| Compound | Symmetry | Functional | Volume [Å³/atom] | expt. |
|---|---|---|---|---|
| Cu1 O4 Pd3 | Fmmm, No. 69 | r²SCAN+U | 12 | - |
| LiCu3S8 | R-3 | r2SCAN meta-GGA | 16 | - |
| Zn(OH)2·H2O | R3, No. 146 | r2SCAN meta-GGA | 10 | - |
| Cu1 O1 P1 Y1 | P4/nmm, No. 129 | r2SCAN meta-GGA | 15 | - |
| In4GeAs3 | I-42m | r²SCAN+rVV10 | 28 | - |
| Cl2 Hg1 Pt1 Te2 | P3_121, No. 152 | r²SCAN+rVV10 | 27 | - |
| Al1 S3 Y1 | Pnma, No. 62 | r2SCAN meta-GGA | 19 | - |
| AgAlSe2 | P213 | r²SCAN+rVV10 | 24 | AgAlSe2 (I-42d): volume = 23.83 Å³/atom (diffraction) |